formula	space group	theory	volume per atom [Å3/atom]	experimental value
B1 calcia	-	DFT-PBE	14.1	volume 13.92 Å³/atom (298 K, diffraction)
Pb₂VO₂(SeO₃)₂Cl	P2₁	DFT (LDA)	14.7	volume 15.75 Å³/atom (293 K, diffraction)